1. Fe$_{2}$CoPd$_{5}$ in P4/mmm, No. 123, under biaxial strain of -0.75% in the (100) plane: WC average DOS within approximately ±0.2 eV of the Fermi level 0.682 states/eV per atom, spin polarization around the Fermi energy -55.04 %, maximum local spin moment 3.131 μ_B
2. manganese selenate in Ama2, No. 40: rev-vdW-DF2 magnetization M 0.50 μB per atom
3. CsGaTe$_{2}$ in C2/c, No. 15, (010)-plane biaxial strain: -3%, cell clamped out of plane: GGA-PBEsol average nearest-neighbor distance 2.870 Å, shortest Ga–neighbor distance in the first coordination shell 2.590 Å, d$_{max}$ from Ga to its first coordination shell 2.626 Å
4. GaAlP2 in P3m1, +3% uniaxial strain along [0001], other dimensions held: DFT-LDA average nearest-neighbor distance 2.360 Å, shortest P–neighbor distance in the first coordination shell 2.359 Å, d$_{max}$ from P to its first coordination shell 2.414 Å
5. K$_{4}$AgAuBi$_{2}$ in C2/m, No. 12: PBE+D3(BJ) (remark: doubtful) harmonic mean of the directional hole effective masses 1.360 m_e
6. W2MoSi6 in C222, +1.5% shear strain between [001] and [010]: GGA-PBEsol elastic strain energy 1.381 meV/atom, shear stress component 2.213 GPa
7. Ba$_{3}$Bi$_{2}$O$_{6}$ in I4/mmm, No. 139: GGA-PBEsol electron band mass 0.61 m_e
8. NiCoSeTe, sheet: revPBE average DOS within approximately ±0.2 eV of the Fermi level 0.939 states/eV per atom, spin polarization around the Fermi energy 32.81 %, maximum local spin moment 1.218 μ_B
9. fluorite-type cobalt disilicide, under biaxial strain of -1% in the (111) plane: DFT-LDA (remark: without LO-TO splitting) highest optical phonon frequency at Γ 364 cm-1
10. Re3B in Cmcm: GGA-PBE V/N 12.5 Å^3/atom [observed: volume 12.21 Å³/atom (diffraction)]
11. CdPbSeTe in Pmm2, No. 25: GGA-PBE low-frequency dielectric constant 12.7
12. YGa$_{2}$AlN$_{4}$ in Pm, No. 6, uniaxial strain ε = +0.8% along [100]: HSE06@PBE calculated band gap 2.57 eV
13. ZrSi$_{2}$N$_{4}$ in P2$_{1}$/m, No. 11: r²SCAN V/N 12.4 Å^3/atom
14. Sc2InGaN4 in P3m1, P3m1 order with 20% unlike pairs: GGA-PBE V/N 14.3 Å^3/atom
15. VPtSSe$_{3}$ in P3m1, No. 156: PBE+D3(BJ) ΔH$_{f}$ -0.53 eV per atom
16. NbW$_{6}$ in Fmmm, No. 69, uniaxial strain ε = -2% along [100]: GFN1-xTB (tight binding) V/N 16.8 Å^3/atom
17. cubic cesium lead bromide: GLLB-SC electron band mass 0.25 m_e
18. CaZrPd$_{2}$Pb in Cmmm, No. 65, at p = 3 GPa: GGA-PBE average DOS within approximately ±0.2 eV of the Fermi level 0.507 states/eV per atom
19. ScInO3 in R-3: MACE-MPA-0 (machine-learned potential) (remark: without LO-TO splitting) highest optical phonon frequency at Γ 583 cm-1
20. MgSn2GeO4 in Cm: HSE06@PBE calculated band gap 2.40 eV
21. Hf$_{2}$Zr$_{2}$C$_{3}$N in R3m, No. 160, uniaxial strain ε = +1.5% along [0001]: MACE-MPA-0 (machine-learned potential) V/N 12.7 Å^3/atom
22. Ta2MoCo9 in R-3m: PET-OMat-S (machine-learned potential) Voigt–Reuss–Hill shear modulus 117.1 GPa, E$_{VRH}$ 299.1 GPa, elastic tensor component C$_{11}$ 397.5 GPa, elastic tensor component C$_{12}$ 161.0 GPa, elastic tensor component C$_{13}$ 119.2 GPa, elastic tensor component C$_{33}$ 416.7 GPa
23. tetragonal AgI in P4/nmm: PBE+D3(BJ) lowest zone-center optical phonon frequency (negative if imaginary) 36.48 cm-1
24. TaWMo$_{3}$As$_{5}$ in P3m1, No. 156: PET-OMAD-S (machine-learned potential) ΔH$_{f}$ -0.27 eV per atom
25. GeSSe in P3m1, No. 156: GGA-PBE (remark: doubtful: it includes the strain energy of another functional's geometry) ΔH$_{f}$ -0.14 eV per atom
26. CuAu-ordered Ga2PAs in P-4m2, +1% biaxial strain in the (100) plane: DFT-LDA calculated band gap 0.83 eV [observed: unstrained Ga2PAs (alloy, F-43m): band gap 2.0 eV (300 K)]
27. BaTi$_{2}$NbO$_{6}$ in R32, No. 155, at p = 6 GPa: GGA-PBE average DOS within approximately ±0.2 eV of the Fermi level 0.801 states/eV per atom
28. stannite-type CZTS, +1.6% strain along [001], no Poisson relaxation: r²SCAN average nearest-neighbor distance 2.334 Å, shortest S–neighbor distance in the first coordination shell 2.310 Å, d$_{max}$ from S to its first coordination shell 2.447 Å
29. VTaO$_{4}$ in Pnc2, No. 30: GGA-PBEsol average DOS within approximately ±0.4 eV of the Fermi level 0.404 states/eV per atom, spin polarization around the Fermi energy 98.37 %
30. SnBiSbS$_{4}$, sheet: GGA-PBE lowest zone-center optical phonon frequency (negative if imaginary) 28.11 cm-1
31. cadmium oxide in Fm-3m, No. 225, at p = 12 GPa: GGA-PBEsol a-axis lattice constant 4.580 Å, density ρ 8.879 g cm⁻³, average nearest-neighbor distance 2.290 Å, shortest Cd–neighbor distance in the first coordination shell 2.290 Å, d$_{max}$ from Cd to its first coordination shell 2.290 Å, volume change -6.671 % [observed: CdO (Fm-3m) at ambient pressure: a = 4.697 Å (diffraction), density 8.15 g/cm³ (293 K, crystalline)]
32. GeSi3O8 in P2/m, +1% biaxial strain in the (010) plane: GGA-PBEsol harmonic mean of the directional hole effective masses 1.276 m_e, elastic strain energy 2.335 meV/atom, average in-plane stress (tensile positive) 4.456 GPa